First-principles data

Compound	Symmetry	Case	Method	Remark	Result	lab value
YTaO4 (yttrium orthotantalate)	Cmc2_1, orthorhombic	-	MACE-MPA-0+D3(BJ) (machine-learned potential)	-	formation energy -3.40 eV per atom	YTaO4 (M' monoclinic, P2/c): formation enthalpy -2067 kJ/mol (powder, 298 K, oxide melt solution calorimetry with literature oxide enthalpies)
BaGeAs2O8	C2/m	-1% biaxial strain in the (001) plane	DD-r2SCANH	-	calculated smallest direct gap 7.213 eV	-
Sr2SbSnP	P21/m	-	PBEsol	-	bulk modulus 34 GPa	-
Ba2N2F	C2/c	-	PET-MAD-S 1.6 (machine-learned potential)	-	volume 21.4 Å³ per atom	-
Cd3HgSSe2Te	Cm, monoclinic	-	PBEsol	without LO-TO splitting	highest zone-center phonon 252 cm⁻¹	-
Ti3Al (trititanium aluminide)	I4/mmm, tetragonal	-	LDA	-	volume 15.6 Å³ per atom	Ti3Al (P63/mmc): volume 16.72 Å³/atom (300 K, diffraction)
C5V4W	P-6m2, hexagonal	-	PBEsol	doubtful	phonon-limited resistivity at 300 K 83.7 μΩ cm	-
BaPt3Si2	P6/mmm	-	PBEsol	-	resistivity times mean free path, ρλ (in the basal plane) 15.13 10⁻¹⁶ Ω m²; resistivity times mean free path, ρλ (along c) 7.731 10⁻¹⁶ Ω m²; Poisson's ratio (Hill average) 0.409	-
MgS3TeZn3	P3m1, trigonal	-	PBEsol	-	volume 22.1 Å³ per atom	-
CdSe3Zn2	Cmc2_1, orthorhombic	-	LDA (VWN)	-	calculated band gap 0.77 eV	-
As2GaIn2Sb	P1, triclinic	-	r2SCAN	-	volume 28.5 Å³ per atom	-
PbSeTe4Zn4	R3m, rhombohedral	-	PBEsol	-	volume 29.5 Å³ per atom	-
Al4S2SeTe	R3m, rhombohedral	pressure: 2 GPa	r2SCAN+D3(BJ)	without LO-TO splitting	highest zone-center phonon 483 cm⁻¹	-
AgIrTi4	P4/mmm, tetragonal	pressure: 4 GPa	r2SCAN	-	lattice constant a 2.996 Å; lattice constant c 10.61 Å; density 8.569 g/cm³; mean distance to the nearest neighbour 2.728 Å; shortest distance from Ti to its first shell of neighbours 2.661 Å; longest distance from Ti to its first shell of neighbours 3.384 Å	-
Al3FePd2	P-3m1, trigonal	-	HISS	not the ground state	density of states within about 0.4 eV of the Fermi level 0.212 states/eV per atom; spin polarisation near the Fermi level -8.50 %; largest spin moment on one atom 2.783 μB	-
As3ClI2Sr6	C2/m, monoclinic	-	PBEsol	-	longitudinal speed of sound in a polycrystal 3.507 km/s; transverse speed of sound in a polycrystal 2.024 km/s; elastic Debye temperature 208.0 K	-